{"compound": "wurtzite-derived N2SiZn", "system": "(001) plane strained biaxially by +1%", "method": "r²SCAN+D3(BJ)", "volume [Å^3/atom]": 10}
{"compound": "cubic CNb", "system": "uniaxially strained by +2.25% along [111]", "method": "DFT-LDA", "volume [Å^3/atom]": 11, "experiment": "unstrained CNb (Fm-3m): volume 11.16 Å³/atom (diffraction)"}
{"compound": "CuNiTe", "space_group": "F-43m, no. 216", "method": "DFT (PBEsol)", "volume [Å^3/atom]": 16}
{"compound": "CuP3Si2", "space_group": "Cm, no. 8", "method": "HSE06 hybrid DFT", "volume [Å^3/atom]": 18}
{"compound": "Cl6CsInNa2", "space_group": "R3, no. 146", "method": "r2SCAN meta-GGA", "volume [Å^3/atom]": 29}
{"compound": "Heusler AlCo2Ti", "space_group": "Fm-3m, no. 225", "system": "uniaxially strained by +1% along [110]", "method": "SevenNet-l3i5 (machine-learned potential)", "volume [Å^3/atom]": 12}
{"compound": "zircon (O4SiZr)", "method": "DFT (PBEsol)", "volume [Å^3/atom]": 11, "experiment": "volume 10.94 Å³/atom (diffraction)"}
{"compound": "AsAuO2", "space_group": "P21/m, no. 11", "method": "DFT-LDA", "volume [Å^3/atom]": 14}
{"compound": "O8SnZr3", "space_group": "Cm, no. 8", "method": "r2SCAN meta-GGA", "volume [Å^3/atom]": 15}
{"compound": "Hf2PdSi2", "space_group": "Immm, no. 71", "method": "HSE06 hybrid DFT", "volume [Å^3/atom]": 17}
{"compound": "IrLa6O12", "space_group": "R-3, no. 148", "method": "r²SCAN+D3(BJ)-ATM", "volume [Å^3/atom]": 16}
{"compound": "Cu2GaTe4Y", "space_group": "P2/m, no. 10", "method": "HSE06 hybrid DFT", "volume [Å^3/atom]": 28}
{"compound": "SSe7TiZr3", "space_group": "P3m1, no. 156", "system": "(0001) plane strained biaxially by +1%", "method": "rVV10", "volume [Å^3/atom]": 25}
{"compound": "CuLaTe2", "space_group": "Pmma, no. 51", "method": "r2SCAN meta-GGA", "volume [Å^3/atom]": 33}
{"compound": "Al2LaNi5", "space_group": "I4/mmm, no. 139", "method": "HSE06 hybrid DFT", "volume [Å^3/atom]": 14}
{"compound": "Ga2AlP2As", "space_group": "Cm", "method": "PET-OMAD-S (machine-learned potential)", "volume [Å^3/atom]": 21}